At the LDA level, BaCaZr2O6 (space group I-42m) (on the lattice of SrCaZr2O6) (remark: doubtful: the result may have an error that comes from the set-up or the analysis) shows an effective mass of electrons of 1.50 m₀. According to PBEsol, SnTiBa2O6 (space group Fm-3m) has a ρ_calc of 6.706 g cm⁻³, a mean NN distance of 2.165 Å, a lattice constant a of 8.104 Å and an average distance from the Ba site to its 12 nearest neighbors of 2.865 Å. According to MACE-MPA-0 (machine-learned potential), WHfSe2Te2 (space group P2/m) has a ΔEf of -0.54 eV atom⁻¹. According to LDA, CdCaSi2O6 (space group C2/c) (lattice parameters set to CaZnSi2O6 values) (remark: without LO-TO splitting) has a highest phonon wavenumber at q = 0 (without LO–TO splitting) of 1118 cm-1. According to rev-vdW-DF2, Nb3Ta2TiN6 (space group P3m1) (remark: doubtful: it includes the strain energy of another functional's geometry) has a ΔEf of -1.49 eV atom⁻¹. According to RPBE, Al2NiRu (space group P4mm) (ε_[001] = +1.5%, uniaxial) has a density of states within about 0.4 eV of the Fermi energy of 0.491 states/eV per atom, a strain energy of 2.176 meV per atom and a uniaxial stress (tension positive) of 3.223 GPa. At the PBEsol level, TaScB2 (space group Pmn2_1) (under biaxial strain of +1.5% in the (010) plane) shows a density of states within about 0.2 eV of the Fermi energy of 0.526 states/eV per atom, a strain energy of 7.509 meV per atom and an average of the two in-plane principal stresses (tension taken as positive) of 6.705 GPa. According to PET-OMat-S (machine-learned potential), SiC (space group P-6m2) has an energy difference ΔE with respect to the Pmma phase of 879.5 meV per atom. According to PET-MAD-S 1.6 (machine-learned potential), AlInN2 (space group Pmn2_1) (under biaxial strain of +3% in the (001) plane) has a mean atomic volume of 13.2 Å^3/atom. At the PBEsol level, NbLuO4 (space group P-4m2) shows a ΔEf of -3.06 eV atom⁻¹. At the PBE level, MgLi6Cl8 (space group Fm-3m) (remark: doubtful: it includes the strain energy of another functional's geometry) shows a ΔEf of -1.84 eV atom⁻¹. According to HSEsol, an atomically thin sheet of GeBi2Te4 (biaxial in-plane strain ε = +1%) has a theoretical lowest direct bandgap of 0.871 eV. At the WC level, TaBiSe4 (space group P-6m2) (under biaxial strain of -0.75% in the (0001) plane) shows a density of states within about 0.2 eV of the Fermi energy of 0.743 states/eV per atom. At the PBEsol level, CoLiCs2F6 (space group R-3m) (under biaxial strain of -1% in the (0001) plane) shows a lattice strain Δd/d0 of the (0001) planes of 0.613 %. According to PBEsol, an atomically thin sheet of GeSe2 has a mean NN distance of 2.551 Å, a vertical distance between the top and bottom atoms of 3.019 Å, a lattice constant a of 3.563 Å and an average distance from the Ge site to its 6 nearest neighbors of 2.551 Å. At the r2SCAN level, NbScLaNaO6 (space group C2/m) shows a shortest bond length from Sc to its first coordination sphere of 2.079 Å and a maximum distance from Sc to its first-shell neighbors of 2.127 Å. According to PET-OMAD-S (machine-learned potential), ZrHf2TiSi4 (space group Pmm2) has a lowest ω_opt(Γ) (< 0 if imaginary) of -86.03 cm-1. At the MACE-MPA-0 (machine-learned potential) level, InZnPt6 (space group P4/mmm) shows an elastic modulus C44 of 80.44 GPa. At the PBE level, hexagonal Mn5Si3 shows a net spin moment of 1.40 μB per atom. At the PBE level, Ga (space group I-43d) (+1.5% uniaxial strain along [110]) shows a theoretical band-gap energy of 0.00 eV. Experimentally, unstrained Ga (Cmce) has a band gap of 0 eV (a metal, no gap). According to revPBE, MoNBr (space group Cmmm) (at 6 GPa) has a mean atomic volume of 16.1 Å^3/atom. According to PW91, Ti2P4S (space group P-6m2) has a mean atomic volume of 22.1 Å^3/atom. According to r2SCANh, ideal beta-cristobalite GeO2 has a theoretical lowest direct bandgap of 4.201 eV. Measurements on GeO2 (rutile, P42/mnm) find a band gap of 4.6 eV. At the PBE level, HfSnO4 (space group Cmmm) (+2.4% uniaxial strain along [100]) shows a theoretical band-gap energy of 2.29 eV. At the PBEsol level, orthorhombic Co2P (under biaxial strain of +1.2% in the (100) plane) shows a lattice constant a of 5.322 Å, a b-axis length of 3.510 Å, a lattice parameter c of 6.610 Å, a ρ_calc of 8.005 g cm⁻³, a mean NN distance of 2.179 Å and a shortest bond length from Co to its first coordination sphere of 2.146 Å. In experiments on Co2P (Pnma), a = 5.646, b = 3.513, c = 6.608 Å (diffraction, on the paper's own axes). In experiments on unstrained Co2P (Pnma), the density is 7.4 g/cm³ (pycnometry). According to SevenNet-l3i5 (machine-learned potential), CdInLi2 (space group Fm-3m) (remark: without LO-TO splitting) has a highest phonon wavenumber at q = 0 (without LO–TO splitting) of 279 cm-1. At the PBE+D3(BJ) level, SnSbCl (space group P3m1) (at 2 GPa) (remark: doubtful) shows a density of states within about 0.2 eV of the Fermi energy of 0.265 states/eV per atom. At the SevenNet-0+D3(BJ) (machine-learned potential) level, ZrBaO2I2 (space group P4mm) shows a mean atomic volume of 24.0 Å^3/atom. At the MACE-MPA-0 (machine-learned potential) level, MnCe2N2Cl2 (space group I4/mmm) shows a bulk modulus B of 63 GPa. At the PBEsol level, Hf2FeKO6 (space group Pmmm) shows a ΔEf of -2.61 eV atom⁻¹. According to LDA, CuBaP (space group P6_3/mmc) has a mean atomic volume of 22.1 Å^3/atom. According to RPBE, CsRbHfF6 (space group P3m1) has a theoretical lowest direct bandgap of 7.442 eV.